crystal	symmetry	system	functional	volume per atom [Å³/atom]	experimental value
Ga2SeS	R3m	pressure: 1.5 GPa	PET-OMat-S+D3(BJ) (machine-learned potential)	21.9	-
TaNiSi	F-43m	-	WC	14.8	-
SnSi3CGe3	Cm	-1.5% isotropic strain within the (010) plane	GGA-PBEsol	19.1	-
Ta5VN6	P-6	-	GGA-PBEsol	10.9	-
NbTa2	P-3m1	-	GGA-PBEsol	17.6	-
Hf2Ag	I4/mmm	-	MACE-MPA-0 (machine-learned potential)	20.6	-
Ag2CuIn	I-4m2	-	AM05	16.4	-
BaSrZr2O6	P4/mmm	+1.5% isotropic strain within the (001) plane	rigid-ion Morse (force field)	14.9	-
rutile-type SiO2	-	+4.5% strain applied along the [110] axis	CHGNet 0.3.0 (machine-learned potential)	8.3	unstrained SiO2 (P42/mnm): volume 7.75 Å³/atom (diffraction)
2H delafossite CuAlO2	-	+1.2% isotropic strain within the (0001) plane	r2SCAN meta-GGA	10.1	unstrained CuAlO2 (P63/mmc): volume 9.99 Å³/atom (diffraction)
15R-SiC	-	+1.2% isotropic strain within the (0001) plane	revTPSS	10.6	unstrained SiC (P3m1): volume 10.35 Å³/atom (diffraction)
WMoN2	Imm2	+0.5% strain applied along the [100] axis	SevenNet-l3i5 (machine-learned potential)	10.3	-
In4As3Sb	Pmm2	-	GGA-PBE	31.0	-
CsTlNb2O7	P4/mmm	pressure: 8 GPa	GGA-PBEsol	14.1	-
Ta3SnS6	P63/mcm	-1.6% isotropic strain within the (11-20) plane	MACE-MPA-0 (machine-learned potential)	21.1	-
Ni3Sn2In2	C2/m	-	optB88-vdW	18.6	-
Pb2AlBiO6	Fm-3m	pressure: 6 GPa	GGA-PBEsol	12.3	-
Cu3Al	P4/mmm	-	EAM (force field)	12.0	-
WTaCSi	R3m	-	GGA-PBE	13.7	-
Zr3SiO8	R-3m	-	MACE-MPA-0 (machine-learned potential)	10.6	-
wurtzite GaN	P63mc	+1.5% biaxial strain in the (11-20) plane	PET-MAD-S 1.6 (machine-learned potential)	11.6	unstrained GaN (P63mc): volume 11.52 Å³/atom (diffraction)
TiWO5	Pmn21	-	GGA-PBE	13.5	-
Sn3Si2C3	P3m1	-	GGA-PBEsol	17.7	-
MgZr2P3Cl	P4/mmm	-	MACE-MPA-0 (machine-learned potential)	20.4	-